Calculated properties

Crystal; Symmetry; Case; Functional; Remark; Highest zone-center phonon [cm⁻¹]; experiment
δ′-niobium(III) nitride; -; +1% biaxial strain in (0001), no Poisson relaxation; PET-OMat-S (machine-learned potential); without LO-TO splitting; 630; -
w-boron nitride; P63mc, #186; +1% uniaxial deformation along [0001]; PBE+D3(BJ); without LO-TO splitting; 1114; unstrained BN (hexagonal layered (h-BN), P63/mmc): highest zone-centre phonon = 1365 cm⁻¹ (powder, Raman spectroscopy)
Al4 As1 P2 Sb1; Pmm2, #25; +2% uniaxial deformation along [010]; GFN1-xTB (tight binding); without LO-TO splitting; 397; -
As4 O1 Y4 Zn1; P-43m, #215; -; SevenNet-0 (machine-learned potential); without LO-TO splitting; 439; -
MnP-type NiSi; Pnma; +1% biaxial strain in the (001) plane; PBE; without LO-TO splitting; 387; NiSi (Pnma): highest zone-centre phonon = 398 cm⁻¹ (film, Raman scattering at room temperature)
elpasolite cesium lithium lanthanum chloride; -; -; PBE; without LO-TO splitting; 260; -
NbAs (niobium monoarsenide); I41md, #109; -; PET-OMat-S+D3(BJ) (machine-learned potential); without LO-TO splitting; 288; highest zone-centre phonon = 275 cm⁻¹ (body-centred tetragonal, non-centrosymmetric (C4v), single crystal, 300 K, Raman spectroscopy)
O4 Si1 Sn1; P63mc, #186; -; SevenNet-l3i5 (machine-learned potential); without LO-TO splitting; 1086; -
MoSe2; -; sheet, +0.5% biaxial strain in its plane; PBEsol; without LO-TO splitting; 354; -
NbTaSi2; Amm2; -; PET-OMAD-S (machine-learned potential); without LO-TO splitting; 415; -
Mn2 Se1 Te1; P-6m2, #187; -; MACE-MPA-0 (machine-learned potential); without LO-TO splitting; 162; -
Bi2 Pb3; P-3m1, #164; -; PBEsol; without LO-TO splitting; 86; -